DFT results

GaTaAs2Br2 in Pm by HSE06 → computed direct band gap 1.171 eV
cubic KCdF₃ (potassium cadmium fluoride) in No. 221, on the lattice of KZnF3 by PBEsol → isotropic shear modulus μ (Hill approximation) 29.16 GPa, Hill-averaged Young's modulus 82.98 GPa, C11 339.5 GPa, C12 99.07 GPa, C44 4.60 GPa
GeSi3O8 in P-4, +1.5% biaxial strain in the (001) plane by rigid-ion Morse (force field) (remark: doubtful) → average volume per atom 18.1 Å³ per atom
orthorhombic SnSi₂Ge₃ in No. 44 by GW (G0W0@PBE) → computed E_g 0.71 eV
monoclinic NiFe₄ in No. 12 by r²SCAN → density of states at the Fermi level 0.910 states/eV per atom, DOS spin polarization near E_F -70.63 %, highest spin moment of any atom 2.878 Bohr magnetons
Sc2GaAlO6 in R3, -3% biaxial strain in the (0001) plane by MACE-MPA-0 (machine-learned potential) → strain energy per atom 24.70 meV/atom, mean in-plane normal stress in the tension-positive convention -12.76 GPa
monoclinic Cu₂Rb₂Cl₃Br₃ in No. 8, on the lattice of Cs2Cu2Cl3Br3 by LDA (remark: doubtful) → density of states within about 0.2 eV of the Fermi energy 0.754 states/eV per atom, highest spin moment of any atom 0.000 Bohr magnetons
zinc-blende gallium nitride in No. 216 by rev-vdW-DF2 → calculated density 6.002 g/cc, average distance from each atom to its closest neighbor 1.959 Å, unit-cell parameter a 4.525 Å, average of the 3 shortest interatomic distances from the Ga site 1.959 Å [measured: density = 6.095 g/cm³ (zincblende), a = 4.49 Å]
cubic LiAgMg₂ in No. 225, at 8 GPa by PBEsol → density of states within about 0.2 eV of the Fermi energy 0.316 states/eV per atom, average Fermi velocity 10.55 10⁵ m/s
orthorhombic GaIn₃Ag₃Au in No. 38, -2% biaxial strain in the (010) plane by AM05 → average volume per atom 19.1 Å³ per atom
cubic BiRb₃ in No. 225, +0.75% uniaxial strain along [111] by PET-OMat-S (machine-learned potential) → average volume per atom 48.0 Å³ per atom
tetragonal HfZrO₄ (HZO) in No. 115 by GW (G0W0@PBE) → computed E_g 5.90 eV
tetragonal SnHfBa₃O₇ in No. 107 by MACE-MPA-0 (machine-learned potential) (remark: without LO-TO splitting) → top zone-centre optical mode 625 1/cm
orthorhombic Bi₂InAg in No. 71, -2% biaxial strain in the (001) plane by PBE → distance from Bi to its farthest first-shell neighbor 3.470 Å, strain perpendicular to the (001) plane 2.687 %
monoclinic Mo₂WNb in No. 10, +2% biaxial strain in the (001) plane by PBE → distance from Nb to its farthest first-shell neighbor 2.827 Å, strain perpendicular to the (001) plane -1.791 %
trigonal TlKCl₂ in No. 164 by PBEsol → compression modulus 20 GPa
Sr2HfSnO6 in P4/mmm, at 6 GPa by PBE → computed E_g 4.08 eV
rhombohedral CdBa₂B₆O₁₂ in No. 148 by PBEsol → average volume per atom 12.1 Å³ per atom
2H-tin disulfide, -0.8% biaxial strain in the (0001) plane by PBE+D3(BJ) → static k value 15.0 [measured: unstrained SnS2 (P-3m1): static permittivity = 17.8 (in the basal plane, infrared reflectivity)]
rhombohedral PtSn₃S₇Se in No. 160, +0.5% uniaxial strain along [0001] by PBEsol → average volume per atom 23.1 Å³ per atom
InN (indium nitride), -0.5% uniaxial strain along [0001] by GFN1-xTB (tight binding) → lowest ω_opt(Γ) (< 0 if imaginary) 67.39 1/cm
TaP in P-6m2 by WC → density of states within about 0.2 eV of the Fermi energy 0.147 states/eV per atom
PtPdTe4 in P21/c, +1.2% uniaxial strain along [001] by r²SCAN → distance from Te to its farthest first-shell neighbor 3.068 Å, mean transverse normal strain -0.467 %
cubic TiZrBa₂O₆ in No. 225 by PBE (remark: doubtful) → lowest ω_opt(Γ) (< 0 if imaginary) 84.64 1/cm